formula, symmetry, case, functional, remark, result, measured
Ni₃Sb, "Pm-3m, cubic", -, PBEsol+DMFT, -, computed E_gap 0.0 eV, -
BaHAt, P4/nmm, "neutral Ba interstitial, 24-atom cell", DFT (PBEsol), "doubtful: the moment doesn't fit the electron count, so bands are partly filled on this k-mesh", computed largest energy gap near the Fermi level 2.308 eV; computed occupied-unoccupied gap 0.000 eV, -
Fe3Ge, Fm-3m, -, BEEF-vdW, -, magnetization M 1.3 μ_B/atom, saturation moment per atom = 1.323 μB (saturation magnetisation)
KLuO2, R-3m, "neutral O vacancy, 28-atom cell, from the pure elements", DFT-LDA, doubtful: it includes the strain energy of another functional's geometry, defect formation energy 7.1 eV, -